Calculated properties

ordered In0.5Ga0.5As [P4/nmm] was studied in r²SCAN, where its heat of formation equals 0.0 eV atom⁻¹.
Co3Ru3TaW [P4mm] was studied in HSE, where its density of electronic states g(E) within roughly 0.2 eV on either side of the Fermi level equals 0.364 states/eV per atom.
Within HSE, AlGa2PO7 [Cm] (remark: doubtful: it includes the strain energy of another functional's geometry) is found to have an alloy formation enthalpy from the R3m parent compounds Al3PO7 and Ga3PO7 of 2.300 meV/atom.
Within r²SCAN, Mg2STe [P3m1] is found to have a heat of formation of -1.3 eV atom⁻¹.
Within rSCAN, AuCu [Pm-3m] is found to have a computed electronic band gap of 0.0 eV.
Cd2PbSeTe2 [Cm] (uniaxial strain ε = -0.75% along [010]) was studied in HSE, where its computed electronic band gap equals 1.8 eV.
Within HSE, LiScRhP [F-43m] is found to have a computed electronic band gap of 1.2 eV.
KNaMg2As2 [P4mm] was studied in HSE, where its computed lowest direct bandgap equals 1.703 eV.
Within GGA-PBEsol, Cl6CsInK2 [R3] is found to have a mean atomic volume of 34 Å3/atom.
Within rVV10, Al2Ga2O3Te3 [Cm] is found to have a lowest zone-center optical phonon frequency (negative if imaginary) of -66.92 cm⁻¹.
Within r²SCAN+rVV10, Al3Rh [Cmcm] is found to have a mean atomic volume of 14 Å3/atom.
body-centered tetragonal indium was studied in GGA-PBEsol, where its mean atomic volume equals 26 Å3/atom. When it is measured, the volume is 25.49 Å³/atom (diffraction).
AsCa2I [R-3m] was studied in LAK (remark: doubtful: it includes the strain energy of another functional's geometry), where its heat of formation equals -1.6 eV atom⁻¹.
Within HSE, PdRb2S2 [Immm] (uniaxial [100] strain of +1%, laterally clamped) is found to have a computed lowest direct bandgap of 2.758 eV.
AsLaPt [I4_1md] was studied in HSE, where its lowest zone-center optical phonon frequency (negative if imaginary) equals 41.76 cm⁻¹.
ZrNiCuZn [F-43m] (on the lattice of TiNiCuZn) was studied in GGA-PBEsol, where its density of electronic states g(E) within roughly 0.2 eV on either side of the Fermi level equals 0.747 states/eV per atom, its mean magnitude of the group velocity on the Fermi surface equals 3.396 10⁵ m/s, its largest single-site spin moment (m_max) equals 0.000 μB, its direction-averaged Drude plasma frequency equals 4.399 eV and its ρ × λ (directional average) equals 9.674 10⁻¹⁶ Ω m².
Within Stillinger-Weber (force field), Cd2HgSSe2 [Cm] is found to have a mean atomic volume of 27 Å3/atom.
Within GGA-PBEsol, Ca2S3Y [P-3m1] (uniaxial strain ε = -3% along [0001]) is found to have a lowest zone-center optical phonon frequency (negative if imaginary) of 126.6 cm⁻¹.
Within SevenNet-l3i5 (machine-learned potential), Cs2O5S2 [P1] is found to have a heat of formation of -1.6 eV atom⁻¹. Experimentally, Cs2O5S2 (phase not stated) has a formation enthalpy of -1521 kJ/mol, or -1.752 eV/atom (298 K).
IrSiTa [F-43m] was studied in B3PW91, where its computed electronic band gap equals 1.9 eV.
Within HSE, Sr2Bi2O2Te3 [C2/m] is found to have a computed lowest direct bandgap of 1.653 eV, a G_VRH of 13.18 GPa, a Hill-averaged Young's modulus of 34.47 GPa, a Voigt-Reuss-Hill Poisson ratio ν_VRH of 0.307, a longitudinal sound velocity vl (polycrystalline) of 2.698 km s⁻¹ and an aggregate shear-wave velocity VS of 1.423 km s⁻¹.
ordered Sn0.2Ge0.8S0.2Se0.8 [R3m] (uniaxial strain ε = -3% along [0001]) was studied in r²SCAN, where its computed electronic band gap equals 0.5 eV.
Within r²SCAN+rVV10, Ag3F7Ti [R3m] (uniaxial strain ε = +2% along [11-20]) is found to have a mean atomic volume of 13 Å3/atom.
B4P2AsSb [P-4m2] was studied in PET-OMat-S (machine-learned potential), where its lowest zone-center optical phonon frequency (negative if imaginary) equals 127.3 cm⁻¹, its orientation-averaged phonon thermal conductivity at 300 K equals 178.8 W m-1 K-1, its lattice thermal conductivity perpendicular to the c axis at 300 K equals 216.3 W m-1 K-1, its c-axis phonon thermal conductivity κph at T = 300 K equals 103.9 W m-1 K-1 and its average lattice thermal conductivity of the isotopically pure crystal at 300 K equals 212.2 W m-1 K-1.
Within r²SCAN, SrCa2Zr3N6 [C2/m] is found to have a heat of formation of -1.7 eV atom⁻¹.
Within HSE, YInSc2Al2N6 [Cm] is found to have a computed electronic band gap of 2.2 eV.
Within MS1, Cu2In4Ni [R-3m] (remark: doubtful: it includes the strain energy of another functional's geometry) is found to have a heat of formation of 0.0 eV atom⁻¹.
Within GGA-PBEsol, φ-AgIn2 [I4/mcm] (at 0.5 GPa) is found to have a mean atomic volume of 22 Å3/atom. When AgIn2 (I4/mcm) at ambient pressure is measured, the volume is 22.17 Å³/atom (diffraction).
Within r²SCAN+rVV10, Hf2RhCu3 [P4mm] (at 16 GPa) is found to have a density of electronic states g(E) within roughly 0.2 eV on either side of the Fermi level of 0.452 states/eV per atom.
Within GGA-PBEsol, Cu2Ti [P6/mmm] is found to have a density of electronic states g(E) within roughly 0.2 eV on either side of the Fermi level of 0.719 states/eV per atom, a mean magnitude of the group velocity on the Fermi surface of 3.992 10⁵ m/s, a G_VRH of 64.50 GPa, a Hill-averaged Young's modulus of 169.6 GPa, a c11 of 276.5 GPa and a c12 of 119.6 GPa.
Within PET-OMat-S (machine-learned potential), Ni2Si2Zr [I4/mmm] (-2.25% (110) biaxial strain, out-of-plane dimension fixed) is found to have a lowest zone-center optical phonon frequency (negative if imaginary) of 170.9 cm⁻¹.
Within DFT-LDA, As2CuLa [R-3m] is found to have a density of electronic states g(E) within roughly 0.2 eV on either side of the Fermi level of 0.507 states/eV per atom.